## Al2RaSe4 [P2/m]
HSEsol results
calculated band gap: 3.1 eV

## NiRhF4 [C2/m]
r2SCAN+U results
volume: 12 Å³ per atom

## SrHfB2O6 [R-3]
PBEsol, Reuss's bound at 300 K results
Reuss bulk modulus at 300 K by PBEsol: 97 GPa

## Co2Pr2SiC [Immm]
r2SCAN results
volume: 18 Å³ per atom
experiment: volume = 18.31 Å³/atom (296 K, diffraction)

## Ni3MnFe2O8 [R-3m]
r2SCAN results
gain of a non-collinear order over the lowest collinear one: 0.0 meV per magnetic atom
gain of a non-collinear order with the crystal held: 0.0 meV per magnetic atom
gain of a non-coplanar order over the lowest flat or collinear one: 0.0 meV per magnetic atom
gain of the lowest order found, collinear or not, over the try's own: 0.0 meV per magnetic atom
net moment per magnetic atom with spins free to turn: 0.17 μB
magnetisation with spins free to turn: 0.08 T

## PdMnF4 [I4_1md], transition: Néel
PBE force theorem results
Curie-Weiss temperature by the force theorem: -321 K

## Hf2TeO6 [P21/c]
DD-r2SCANH with spin-orbit coupling results
excess of the least direct gap over the band gap by DD-r2SCANH: 0.18 eV

## TiCrBe2 [P4/mmm], no spin
r2SCAN results
density: 4.43 g/cm³
cohesive energy: 3.88 eV/atom
states at Fermi level: 0.47 per eV per atom

## TiInCl3 [C2/c]
r2SCAN linear response, mean field results
mean-field Néel temperature by linear response: 532 K

## Rb2RhH5 [P42nm]
r2SCAN results
volume: 20 Å³ per atom

## TaRb3S4 [I-43m]
HSEsol results
calculated least direct gap: 3.52 eV
density: 3.68 g/cm³
energy above competing phases: 52 meV/atom

## L10 NiCo [P4/mmm], double counting: fixed, kelvin: 600
PBEsol+DMFT at 600 K with a fixed double counting results
magnetic ions' share of the states at the poorer edge of the gap by DMFT, taken as 0 if there is no gap or a wide band sets it: 0.0 %